EAM (force field) run on PtAg5 (P-6m2) finished: V/N = 16.5 A^3/atom
HSE06 run on rhombohedral Pb2Zn3S2Se3 (No. 160) finished: V/N = 27.1 A^3/atom
r²SCAN run on orthorhombic manganese telluride (MnTe) (No. 36) finished: V/N = 31.5 A^3/atom [lab value: MnTe (P63/mmc): volume = 26.62 Å³/atom (diffraction)]
HSE06 run on cubic Nb2TaMo (No. 225) finished: V/N = 17.1 A^3/atom
r2SCAN+rVV10 run on cubic CuGaSn (No. 216) finished: V/N = 18.6 A^3/atom
PBEsol run on HfCuGa2 (P4/mmm) finished: V/N = 15.4 A^3/atom
HSE12s run on cubic Sc3SnO (No. 221) finished: V/N = 17.4 A^3/atom
r²SCAN run on tetragonal Au2InSn2Sb (No. 115) finished: V/N = 25.3 A^3/atom
LDA run on tetragonal CaAgCuSi2 (No. 119), at 6 GPa finished: V/N = 15.9 A^3/atom
GFN1-xTB (tight binding) run on tetragonal B3N2P (No. 119), at 12 GPa finished: V/N = 7.5 A^3/atom
HSE06 run on monoclinic CaMnS2O8 (No. 12) finished: V/N = 13.2 A^3/atom
OFR2 run on cubic AuPd2 (No. 225) finished: V/N = 18.6 A^3/atom
PBEsol run on rhombohedral Sc2CuAl3 (No. 166) finished: V/N = 16.8 A^3/atom
r2SCAN+SOC run on tetragonal Pt2AuCu5 (No. 139) finished: V/N = 13.3 A^3/atom
PBEsol run on tetragonal AlB3N4 (No. 115), biaxial ε_∥ = +3.6%, (001) plane finished: V/N = 7.3 A^3/atom
vdW-DF2 run on tetragonal RbKSn2Sb2 (No. 99) finished: V/N = 43.0 A^3/atom